{"formula": "MgCdZnPbS₄", "sg": "I4̄, tetragonal", "xc": "DFT (r2SCAN)", "mean electron effective mass [m_e]": 0.56}
{"formula": "SrRhAs", "sg": "P2₁3, cubic", "xc": "PBEsol+DMFT", "largest lasting moment of a d shell in the paramagnet [μB]": 0.032, "largest instantaneous moment of a d shell [μB]": 1.096, "mass enhancement of the quasiparticles": 1.063}
{"formula": "SrCu₂GeS₄", "sg": "P3₂21, trigonal", "xc": "DFT (PBEsol)", "remark": "doubtful: two programs disagree under PBEsol", "extinction coefficient at 589 nm": 0.835}
{"formula": "Be₂SnGeSb₄", "sg": "I4̄, tetragonal", "xc": "MACE-MPA-0 (machine-learned potential)", "remark": "without LO-TO splitting", "highest zone-center phonon frequency [cm-1]": 466}
{"formula": "SnCuO2", "sg": "P21/m", "xc": "DFT (r2SCAN)", "mean distance from the Cu site to its 4 nearest neighbours [Å]": 2.055}
{"formula": "orthorhombic MoF₆", "case": "+1.5% strain along [001], no Poisson relaxation", "xc": "r2SCAN+D3(BJ)", "calculated smallest direct gap [eV]": 4.428}
{"formula": "Sc₄RuCo₂Zn", "sg": "R3̄m, rhombohedral", "xc": "DFT (r2SCAN)", "volume [Å³/atom]": 16}
{"formula": "VTe₃", "sg": "P2₁/m, monoclinic", "xc": "rev-vdW-DF2", "density [g/cm³]": 6.880, "mean distance to the nearest neighbour [Å]": 2.741, "lattice constant a [Å]": 6.150, "lattice constant b [Å]": 3.554, "lattice constant c [Å]": 9.913, "β of the conventional cell [°]": 104.9}
{"formula": "Cu₂ZnTiS₄", "sg": "Pmn2₁, orthorhombic", "xc": "hybrid DFT (HSE06)", "remark": "doubtful", "mean electron effective mass [m_e]": 1.84}
{"formula": "LaPdSi₂", "sg": "Cmcm, orthorhombic", "case": "+0.75% (001) biaxial strain", "xc": "hybrid DFT (HSE06)", "calculated band gap [eV]": 0.0}
{"formula": "CaCoF5", "sg": "C2/m", "case": "-3% biaxial strain in the (001) plane", "xc": "DFT (LDA)", "net magnetic moment [μB/atom]": 0.0}
{"formula": "Pd₆PTe₂", "sg": "I4mm, tetragonal", "xc": "DFT (r2SCAN)", "volume [Å³/atom]": 18}
{"formula": "TiNi4Zn2Ge", "sg": "Immm", "xc": "optB88-vdW", "remark": "doubtful: it includes the strain energy of another functional's geometry", "energy relative to the P4/mmm order with 100% unlike pairs [meV/atom]": -13.84}
{"formula": "W₃Se₃S₂Te", "sg": "Cm, monoclinic", "case": "[100]–[010] shear strain: +4.5%", "xc": "r2SCANh", "calculated band gap [eV]": 1.4}
{"formula": "SrC₂", "sg": "P1̄, triclinic", "xc": "rVV10", "calculated smallest direct gap [eV]": 2.663}
{"formula": "NbMo₂Se₂Te₄", "sg": "P3m1, trigonal", "xc": "rVV10", "formation energy [eV/atom]": -0.4}
{"formula": "Hf₂ZrMoN₂", "sg": "Amm2, orthorhombic", "xc": "DFT (PBEsol)", "density of states within about 0.2 eV of the Fermi level [states/eV per atom]": 0.498}
{"formula": "Nb₂WMoCo₈", "sg": "P3m1, trigonal", "xc": "DFT (r2SCAN)", "remark": "doubtful: a missing or small moment may come from starting with too little spin, or none", "bulk modulus [GPa]": 275}
{"formula": "WFe₂Ni", "sg": "P4/mmm, tetragonal", "case": "+1.6% (001) biaxial strain", "xc": "PBEsol+DMFT", "largest lasting moment of a d shell in the paramagnet [μB]": 0.500, "largest instantaneous moment of a d shell [μB]": 1.826, "mass enhancement of the quasiparticles": 1.657}
{"formula": "SrMg2P2O8", "sg": "R-3", "xc": "B1WC", "calculated band gap [eV]": 7.1}
{"formula": "In₅AuAlN₇", "sg": "R3m, rhombohedral", "xc": "PET-OMAD-S (machine-learned potential)", "formation energy [eV/atom]": 0.2}
{"formula": "Na₄UO₅", "sg": "I4/m, tetragonal", "case": "+0.75% [001] uniaxial strain", "xc": "DFT (PBEsol)", "energy relative to the unstrained cell [meV/atom]": 0.301, "uniaxial stress, positive in tension [GPa]": 1.011}
{"formula": "Al6N2P3As", "sg": "P3m1", "xc": "DFT (PBEsol)", "remark": "without LO-TO splitting", "highest zone-center phonon frequency [cm-1]": 712}
{"formula": "Na2SeO4", "sg": "Cmcm", "xc": "MACE-MPA-0 (machine-learned potential)", "formation energy [eV/atom]": -1.5, "observed": "Na2SeO4 (Fddd): formation enthalpy = -1076.5 kJ/mol (298.15 K, critically evaluated selected value, solution calorimetry)"}
{"formula": "IrRhNiAg", "sg": "Cmm2", "xc": "DFT (PBEsol)", "density of states within about 0.2 eV of the Fermi level [states/eV per atom]": 1.485, "mean Fermi velocity [10⁵ m/s]": 2.815, "spin polarisation near the Fermi level [%]": -17.07, "largest spin moment on one atom [μB]": 0.584}
{"formula": "LuInCl₂Br₄", "sg": "C2, monoclinic", "xc": "SevenNet-l3i5+D3(BJ) (machine-learned potential)", "formation energy [eV/atom]": -1.7}
{"formula": "ordered Cd₀.₇₅Zn₀.₂₅Se", "sg": "R3m, rhombohedral", "xc": "DD-PBE0", "calculated band gap [eV]": 1.5}
{"formula": "ScAl₃B₂N₆", "sg": "P3m1, trigonal", "case": "pressurized to 10 GPa", "xc": "DFT (r2SCAN)", "calculated smallest direct gap [eV]": 2.483}
{"formula": "VNi₇", "sg": "Fm3̄m, cubic", "case": "+3% (001) biaxial strain", "xc": "DFT (LDA)", "density of states within about 0.2 eV of the Fermi level [states/eV per atom]": 1.324, "spin polarisation near the Fermi level [%]": -22.51, "largest spin moment on one atom [μB]": 0.363}
{"formula": "AgF", "case": "sheet, +2% biaxial strain in its plane", "xc": "LAK", "ionization energy [eV]": 5.5}
{"formula": "CuTlTe2", "sg": "P-4m2", "xc": "rSCAN", "volume [Å³/atom]": 31}
{"formula": "S", "sg": "P3₂21, trigonal", "xc": "rev-vdW-DF2", "remark": "doubtful: it relaxed to a cell whose proportions differ from the given one's by over 8%", "volume [Å³/atom]": 24, "observed": "S (Fddd): volume = 25.76 Å³/atom (298 K, diffraction)"}